Computed values

Within r2SCAN, K2HfF6 (Fm-3m) is found to have an atomic volume of 17.1 Å3/atom.
AuZn (I4$_1$/amd, No. 141) was studied in r2SCAN, where its atomic volume equals 15.7 Å3/atom. As measured, AuZn (Pm-3m) has a volume of 16.23 Å³/atom (diffraction).
La$_6$Rh$_{20}$P$_{13}$ (P$\bar{3}$, No. 147) was studied in r2SCAN, where its atomic volume equals 16.0 Å3/atom.
Within r2SCAN+rVV10, Na$_2$SbAsTe$_4$ (P2/m, No. 10) is found to have an atomic volume of 29.7 Å3/atom.